| Formula | Symmetry | System | Functional | Remark | Result | observed |
|---|---|---|---|---|---|---|
| Mg2CdHg4S7 | R3m | - | HSE | - | calculated E_g 1.12 eV | - |
| monoclinic K2HgBr3Cl | Cm, monoclinic | - | GGA-PBEsol | - | atomic volume 31.9 Å3/atom | - |
| tetragonal VPd | P4/nmm, tetragonal | - | GGA-PBEsol | - | atomic volume 13.8 Å3/atom | - |
| tetragonal TiGeAs | I4mm, tetragonal | - | r2SCAN+SOC | - | near-Fermi-level density of states (DOS, window half-width ≈ 0.2 eV) 0.345 states/eV per atom; mean magnitude of the group velocity on the Fermi surface 6.279 10⁵ m/s | - |
| Ga4N3P | I-42m | - | HSE12 | - | calculated smallest direct gap 2.068 eV | - |
| MgK2ZnF6 | Fm-3m | - | HSE | - | heat of formation -3.06 eV/atom | - |
| 2H-AgAlO2 | - | - | PET-OMAD-S (machine-learned potential) | - | atomic volume 11.0 Å3/atom | volume = 11.09 Å³/atom (diffraction) |
| cubic Zr4BN3 | Pm-3m, cubic | - | r²SCAN | - | λ 0.602; electronic MFP λ_e (T = 300 K) 6.173 nm | - |
| tetragonal Rb3AgBr2 | I4/mmm, tetragonal | lattice parameters set to Cs3AgBr2 values | HSE | - | calculated E_g 2.08 eV | - |
| cubic Rh3Au | Pm-3m, cubic | - | DFT-LDA | - | heat of formation 0.22 eV/atom | - |
| TiMoCu6 | P4/mmm | - | PET-OMat-S (machine-learned potential) | without LO-TO splitting | maximum zone-center phonon frequency (no LO-TO splitting) 276 cm⁻¹ | - |
| tetragonal Pb5C4Ge | I-4m2, tetragonal | -0.5% equibiaxial strain in (001) | r²SCAN | without LO-TO splitting | maximum zone-center phonon frequency (no LO-TO splitting) 515 cm⁻¹ | - |